Computed values

cubic BaTiO3 (Pm-3m, #221), -1% strain applied along the [111] axis | DFT-PBE | average volume per atom: 13.0 Å³ per atom; vs experiment: unstrained BaTiO3 (Pm-3m): volume = 12.86 Å³/atom (diffraction)
CaSrZr2O6 (P4/mmm, #123), under an applied pressure of 5 GPa | rigid-ion Morse (force field) | average volume per atom: 13.8 Å³ per atom
SrPtZn (Ima2, #46), biaxially strained by -1.6% in the (001) plane | DFT-PBE | average volume per atom: 22.3 Å³ per atom
InGa3Al2P6 (Cm, #8) | PET-MAD-S 1.6 (machine-learned potential) | average volume per atom: 21.2 Å³ per atom
SiC (Amm2), +3% biaxial strain in the (001) plane | Tersoff (force field) | average volume per atom: 11.2 Å³ per atom; vs experiment: unstrained SiC (R3m): volume = 10.33 Å³/atom (diffraction)
ordered Sn0.625Ge0.375O (Imm2, #44), biaxially strained by +0.75% in the (001) plane | rVV10 | average volume per atom: 17.5 Å³ per atom
W2Mo2SeTe7 (Pm) | r2SCAN+rVV10 | average volume per atom: 25.5 Å³ per atom
zinc-blende ZnS (F-43m, #216) | DFT-PBEsol | average volume per atom: 19.2 Å³ per atom; vs experiment: volume = 19.09 Å³/atom (diffraction)
ZnTe, biaxially strained by -3% in the (110) plane | bond-order (force field) | average volume per atom: 26.7 Å³ per atom; vs experiment: unstrained ZnTe (F-43m): volume = 28.22 Å³/atom (diffraction)
AuIn4 (C2/m, #12), +0.8% strain applied along the [010] axis | DFT-PBEsol | average volume per atom: 24.2 Å³ per atom
rutile TiO2 (P4_2/mnm, #136) | DFT-PBEsol | average volume per atom: 10.3 Å³ per atom; vs experiment: volume = 10.40 Å³/atom (diffraction)
chalcopyrite MgSnAs2 | DFT-PBEsol | average volume per atom: 27.6 Å³ per atom
VSi (F-43m) | DFT-PBE | average volume per atom: 21.2 Å³ per atom
LiBiV4O12 (P-1), at 5 GPa | DFT-PBEsol | average volume per atom: 11.2 Å³ per atom
HfGeO4 (P-42_1m, #113) | DFT-PBE | average volume per atom: 11.2 Å³ per atom; vs experiment: HfGeO4 (I41/a): volume = 10.34 Å³/atom (diffraction)
CuInPI (I2_12_12_1, #24), biaxially strained by -1.5% in the (100) plane | PET-OMat-S (machine-learned potential) | average volume per atom: 27.4 Å³ per atom
Ba2FeTaO6 (P4/mmm, #123), +1.2% strain applied along the [100] axis | DFT-PBE (remark: not the ground state) | average volume per atom: 14.0 Å³ per atom
VFeSb (F-43m, #216) | MACE-MPA-0 (machine-learned potential) | average volume per atom: 16.2 Å³ per atom
Li4AgI5 (I4/mmm, #139) | vdW-DF-cx | average volume per atom: 26.5 Å³ per atom
Ni3Au3Sn2 (R-3m, #166), biaxially strained by +1.5% in the (11-20) plane | PET-OMat-S (machine-learned potential) | average volume per atom: 16.8 Å³ per atom
D019 YAl3 | PET-MAD-S 1.6 (machine-learned potential) | average volume per atom: 19.6 Å³ per atom
Ba5OSe4 (I4/mmm) | DFT-PBEsol | average volume per atom: 33.1 Å³ per atom
chalcopyrite AgAlSe2 (I-42d, #122), biaxially strained by -1.5% in the (110) plane | PBE+D3(BJ) | average volume per atom: 24.1 Å³ per atom; vs experiment: unstrained AgAlSe2 (I-42d): volume = 23.83 Å³/atom (diffraction)
YAl2N3 (P2_1/m, #11) | PET-OMat-S (machine-learned potential) | average volume per atom: 10.9 Å³ per atom
NaSi2N3 (Cmc2_1, #36), -1.6% strain applied along the [010] axis | DFT-PBEsol | average volume per atom: 10.5 Å³ per atom; vs experiment: unstrained NaSi2N3 (Cmc21): volume = 10.59 Å³/atom (293 K, diffraction)
Ba2ZrTiO6 (Fm-3m, #225) | PET-MAD-S 1.6+D3(BJ) (machine-learned potential) | average volume per atom: 13.6 Å³ per atom
CdI2-type SnSe2 | PBE+D3(BJ) | average volume per atom: 25.5 Å³ per atom; vs experiment: volume = 25.64 Å³/atom (diffraction)
PtO8ICl (R3, #146) | r2SCAN+rVV10 | average volume per atom: 14.3 Å³ per atom
ordered Zn0.5Cd0.5Te (P-4m2, #115) | DFT-PBE | average volume per atom: 33.0 Å³ per atom
ScAlO3 (C2/c) | DFT-r2SCAN | average volume per atom: 9.4 Å³ per atom; vs experiment: ScAlO3 (Pnma): volume = 9.30 Å³/atom (293 K, diffraction)
ScBi2FeO6 (R3) | PET-OMat-S (machine-learned potential) | average volume per atom: 13.5 Å³ per atom
MgCuSe2 (P4mm, #99) | rev-vdW-DF2 | average volume per atom: 23.1 Å³ per atom